According to SCAN, Al₄PtRu₃ (space group R3̄m, rhombohedral) has a calculated bandgap energy of 0.00 eV.

At the hybrid DFT (HSE06) level, Ni₈Sb₂P (space group C2/m, monoclinic) shows a calculated bandgap energy of 0.00 eV.

At the rSCAN level, MgLiCuGeSTe3 (space group P1) shows a calculated bandgap energy of 0.86 eV.

At the hybrid DFT (HSE06) level, Al₃Cu₂Pt (space group P3̄m1, trigonal) shows a calculated bandgap energy of 0.00 eV.

According to rev-vdW-DF2, Pt₃V₂S₄Se₆ (space group P3m1, trigonal) (+0.75% (0001) biaxial strain) has a calculated bandgap energy of 0.00 eV.

According to TASK, Ca3V2O7 (space group I4/mmm) has a calculated bandgap energy of 0.00 eV.

According to DFT (r2SCAN), CoCdCsH₆ (space group P312, trigonal) (under 3 GPa) has a calculated bandgap energy of 2.33 eV.

At the r²SCAN+D3(BJ) level, GaZnV (space group P6₃/mmc, hexagonal) shows a calculated bandgap energy of 0.00 eV.

According to sX-LDA, VPtHfS₆ (space group P312, trigonal) has a calculated bandgap energy of 0.00 eV.

Experiment gives Lu2S3 (R-3c) a band gap of 3.44 eV (295 K, optical absorption edge). According to HSEsol, Lu₂S₃ (lutetium(III) sulfide) (space group Pnma, orthorhombic) has a calculated bandgap energy of 1.42 eV.

According to hybrid DFT (HSE06), LiBa4TaNb2O12 (space group I4/mmm) (on the lattice of LiSr4TaNb2O12) has a calculated bandgap energy of 4.01 eV.

At the DFT (PBEsol) level, Co₆TiGe₆ (space group P6/mmm, hexagonal) (-2% uniaxial strain parallel to [112̄0]) shows a calculated bandgap energy of 0.00 eV.

At the HSE12s level, Zr₃VS₇Se (space group P3m1, trigonal) shows a calculated bandgap energy of 0.50 eV.

According to DFT (PBEsol), IrNi4CuAl4 (space group Cm) (+1.5% biaxial strain in the (100) plane) has a calculated bandgap energy of 0.00 eV.

According to hybrid DFT (HSE06), Pd₂PtAl₅ (space group I4/mmm, tetragonal) has a calculated bandgap energy of 0.00 eV.

According to BLYP, Ti₆O (space group P3̄1c, trigonal) has a calculated bandgap energy of 0.00 eV.

According to hybrid DFT (HSE06), MoS3 (space group Imma) has a calculated bandgap energy of 0.00 eV.

According to hybrid DFT (HSE06), Hg2Zn3Se4Te (space group R3m) (at 4 GPa) has a calculated bandgap energy of 0.81 eV.

At the hybrid DFT (HSE06) level, Ba2CaMgCd2Sb2As2 (space group Cm) shows a calculated bandgap energy of 0.83 eV.

At the rSCAN level, Cu₂Mg₂Ca₃P₄ (space group P3̄m1, trigonal) shows a calculated bandgap energy of 0.58 eV.

According to hybrid DFT (HSE06), YRuZn4 (space group F-43m) has a calculated bandgap energy of 0.00 eV.

At the DFT (PBEsol) level, Y₃Ga₂InN₆ (space group Amm2, orthorhombic) shows a calculated bandgap energy of 0.00 eV.

According to HSE03, Ce2O2Cl5 (space group Cmmm) has a calculated bandgap energy of 0.00 eV.

According to HSEsol, matlockite-type BaFCl (space group P4/nmm, tetragonal) has a calculated bandgap energy of 6.67 eV.